monoclinic CuGe₂P₃ (Cc)
functional: r2SCAN
formation enthalpy: -0.14 eV per atom

monoclinic VMn₃P₄ (Pm)
functional: r2SCAN, under hydrostatic pressure
hydrostatic bulk modulus: 44 GPa

(130)-oriented orthorhombic Sc₄ZnS₂ surface (Cmcm)
functional: r2SCAN
E_surf: 0.95 J m-2

orthorhombic AgSbS (Pnma)
functional: HSE06
calculated VBM–CBM gap: 0.76 eV

(100)-oriented monoclinic Sc₂Ti₃Si₄ surface (P2₁/c)
functional: r2SCAN
E_surf: 1.75 J m-2

InNbO4 (P2/c)
functional: the Wannier-Mott model (on r2SCAN's masses and permittivity)
E_b (Wannier-Mott): 0.501 eV
Wannier-Mott exciton radius: 3.0 angstrom

(0001)-oriented hexagonal CaB₂C₆ surface (P6/mmm)
functional: r2SCAN+rVV10
E_surf: 0.96 J m-2

tetragonal AgAl₃As₂Se₂ (P-4m2)
functional: r2SCAN
density: 4.33 g/cm³
E_compound − E_competing phases: 18 meV per atom
energy of cohesion: 3.72 eV per atom

(210)-oriented orthorhombic Y₃Ni₂Si₂ surface (Pbcm)
functional: r2SCAN
E_surf: 1.33 J m-2

tetragonal Co₃Ga₂ (P4/mmm), compare: mixture
functional: BEEF-vdW against the same mixture relaxed again
BEEF-vdW decomposition energy ΔE_d (compound minus competing-phase mixture): 26 meV per atom

rhombohedral K₄NaCl₅ (R-3m)
functional: r2SCAN+rVV10
density: 2.08 g/cm³
E_compound − E_competing phases: 12 meV per atom
energy of cohesion: 3.39 eV per atom

Ba2CoReO6 (Fm-3m)
functional: r2SCAN+U
largest atom-resolved magnetic moment: 2.60 μB
magnetization: 0.18 T
E(lowest non-FM order) − E(FM): 31 meV per magnetic atom

FeCo4 (I4/m), (210) surface
functional: r2SCAN
E_surf: 2.66 J m-2

dimorphite (As₄S₃), (011) face
functional: r2SCAN+D4
remark: perhaps lowered by a distortion
E_surf: 0.14 J m-2

orthorhombic Gd₂Mo₃O₁₂ (Pba2)
functional: r2SCAN+U
compression modulus: 44 GPa

fergusonite YbNbO₄
functional: r2SCAN
formation enthalpy: -3.27 eV per atom

Ca2Hf3O8 (C2/m)
functional: r2SCAN
compression modulus: 126 GPa

cubic Na₆MgCl₈ (Fm-3m)
functional: r2SCAN
compression modulus: 24 GPa

tetragonal Cd₂SeS (P-4m2)
functional: HSE06+D3
formation enthalpy: -0.71 eV per atom

triclinic TaNbTe₄ (P1)
functional: r2SCAN+rVV10
calculated VBM–CBM gap: 0.00 eV

hexagonal Ta₂MnFe₃ (P6₃/mmc)
functional: r2SCAN, quasi-harmonic to first order
direction-averaged linear expansion coefficient α_L(300 K) computed with the r2SCAN functional: 7.2 ppm/K
average linear thermal expansion coefficient from 300 to 1000 K calculated with r2SCAN: 7.5 ppm/K
mode-averaged Grüneisen parameter at 300 K calculated with the r²SCAN functional: 1.33
r2SCAN thermal pressure coefficient at 300 K: 3.84 MPa/K

HgIn2Se4 (I-4)
functional: AFQMC on cohesion (against r2SCAN+rVV10)
change in cohesive energy on going from DFT to auxiliary-field QMC: -0.09 eV per atom

α-cristobalite GaPO₄
functional: r2SCAN
calculated lowest direct bandgap: 5.36 eV
lab value: GaPO4 (P3121): band gap = 7.1 eV

orthorhombic MgCoGa (Imma)
functional: PBEsol
remark: the magnetic order is undecided
magnetic moment per atom: 0.30 μB per atom

Li3FeO3 (Pnma)
functional: r2SCAN
mean atomic volume: 9.8 Å³/atom

LuNi5 (P6/mmm)
functional: r2SCAN
formation enthalpy: -0.30 eV per atom

Li2Mn3O7 (P-1)
functional: r2SCAN
density: 4.12 g/cm³
E_compound − E_competing phases: 17 meV per atom
energy of cohesion: 4.86 eV per atom

rhombohedral KLi₂YI₆ (R3)
functional: r2SCAN+rVV10
compression modulus: 17 GPa

orthorhombic NbNiAs (Pnma)
functional: PBEsol+DMFT at 600 K with a fixed double counting
smaller of the magnetic-ion shares of the valence and conduction band edge states in DMFT, taken as 0 when no gap exists or a wide band sets it: 0.00 %

tetragonal Fe₄CoSi (P4/mmm)
functional: r2SCAN
density: 7.70 g/cm³
E_compound − E_competing phases: 69 meV per atom
energy of cohesion: 4.84 eV per atom
density of states at the Fermi energy: 0.52 per eV per atom

hexagonal CaPt₃Al₂ (P6/mmm)
functional: r2SCAN
negative of the reaction energy for N₂ uptake: 3.61 eV per molecule
first-step N₂ uptake by mass: 1.0 %

triclinic Na₄PbO₄ (P-1)
functional: HSE06
calculated lowest direct bandgap: 2.82 eV
bandgap calculated with spin–orbit coupling (SOC): 2.82 eV